Calculated properties

Formula	Symmetry	measured	Functional	Result
TaRuN2	P3m1	-	PET-MAD-S 1.6 (machine-learned potential)	shear modulus (Hill average) 29.13 GPa; Young's modulus (Hill average) 83.79 GPa; elastic constant C11 330.1 GPa; elastic constant C12 203.7 GPa; elastic constant C13 170.0 GPa; elastic constant C33 295.6 GPa
GeHfN$_{2}$	R-3m	-	PBE	shear modulus (Hill average) 97.00 GPa; Young's modulus (Hill average) 241.7 GPa; elastic constant C11 312.4 GPa; elastic constant C12 77.21 GPa; elastic constant C13 79.73 GPa
ordered PbGe$_{0.5}$Sn$_{0.5}$	P3m1	-	PET-MAD-S 1.6 (machine-learned potential)	shear modulus (Hill average) 15.87 GPa; Young's modulus (Hill average) 42.02 GPa; elastic constant C11 63.02 GPa; elastic constant C12 30.95 GPa; elastic constant C13 25.21 GPa; elastic constant C33 69.70 GPa
Na3BiSe3	P213	-	PET-OMAD-S (machine-learned potential)	shear modulus (Hill average) 12.43 GPa; Young's modulus (Hill average) 31.42 GPa; elastic constant C11 42.41 GPa; elastic constant C12 12.05 GPa; elastic constant C44 10.88 GPa; Poisson's ratio (Hill average) 0.264
NiO	P4$_{2}$/mmc	NiO (Fm-3m): shear modulus 90.8 GPa (at 298 K, from the elastic constants), Young's modulus 231.9 GPa (single crystal, 298 K)	PBEsol	shear modulus (Hill average) 56.53 GPa; Young's modulus (Hill average) 155.7 GPa; elastic constant C11 301.9 GPa; elastic constant C12 104.1 GPa; elastic constant C13 177.7 GPa; elastic constant C33 462.0 GPa
I$_{4}$PdPt	Pc	-	MACE-MPA-0 (machine-learned potential)	shear modulus (Hill average) 6.88 GPa; Young's modulus (Hill average) 16.42 GPa; Poisson's ratio (Hill average) 0.193; longitudinal speed of sound in a polycrystal 1.704 km/s; transverse speed of sound in a polycrystal 1.052 km/s; elastic Debye temperature 104.6 K
AlSe$_{4}$V	I-4	-	PET-OMAD-S+D3(BJ) (machine-learned potential)	shear modulus (Hill average) 14.92 GPa; Young's modulus (Hill average) 38.58 GPa; elastic constant C11 45.74 GPa; elastic constant C12 18.19 GPa; elastic constant C13 25.70 GPa; elastic constant C33 51.66 GPa
CuLa$_{2}$S$_{6}$V	Fm-3m	-	SevenNet-0 (machine-learned potential)	shear modulus (Hill average) 20.10 GPa; Young's modulus (Hill average) 55.93 GPa; elastic constant C11 117.2 GPa; elastic constant C12 69.74 GPa; elastic constant C44 17.98 GPa; Poisson's ratio (Hill average) 0.391